Calculated properties

PBEsol predicts that the (0001) surface of Na (P63/mmc) (6.2 Å film) has a vacuum work function of 3.03 eV. When Na (Im-3m) is measured, the work function is 2.75 eV (very pure sample).
LDA gives a (0 0 1)-oriented W2MoSi6 surface (C222) (19.8 Å film) a vacuum work function of 4.48 eV.
PBEsol predicts that a (0 0 1)-oriented Ta2VC3 surface (Immm) (9.2 Å film) has a vacuum work function of 4.05 eV.
r2SCAN+rVV10 gives a (1 1 0)-oriented platinum surface (4.2 Å film) a vacuum work function of 5.40 eV. Experiment gives it a work function of 5.4 eV ((110) face).
PBEsol gives a (11-20)-oriented rhombohedral perovskite lanthanum cobaltite surface (8.1 Å film) a vacuum work function of 4.95 eV.
PBEsol predicts that the (010) surface of Pt3NiSi4 (P21/m) (8.8 Å film) has a vacuum work function of 4.97 eV.
r2SCAN predicts that a (1 0 0)-oriented niobium dioxide surface (C2/m) (12.2 Å film) has a vacuum work function of 2.73 eV.
r2SCAN gives a (0 0 1)-oriented CoNiAl2 surface (P2_1) (18.3 Å film) a vacuum work function of 4.50 eV.
PBE predicts that a (001)-oriented slab of ZrNi (about 8 Å thick) has a vacuum work function of 3.89 eV.
PBEsol gives a (10-10)-oriented CoPd surface (P6_3/mmc) (4.6 Å film) a vacuum work function of 5.13 eV.
PBE predicts that a (1 1 0)-oriented MoGeSi surface (I4mm) (6.9 Å film) has a vacuum work function of 4.22 eV.
PBEsol predicts that the (11-20) surface of Sn2Si3C2Ge3 (R3m) (3.7 Å film) has a vacuum work function of 4.51 eV.
PBE gives a (11-20)-oriented NiPt surface (R-3m) (9.5 Å film) a vacuum work function of 4.85 eV.
rev-vdW-DF2 gives a (010)-oriented slab of ruthenium ditelluride (about 13 Å thick) a vacuum work function of 4.79 eV.
rev-vdW-DF2 gives a (0 1 0)-oriented Ag2CuSn surface (P2_1/m) (4.6 Å film) a vacuum work function of 4.54 eV.
PBE predicts that a (1 1 0)-oriented MoSi2-type Ti2Zn surface (8.5 Å film) has a vacuum work function of 4.22 eV.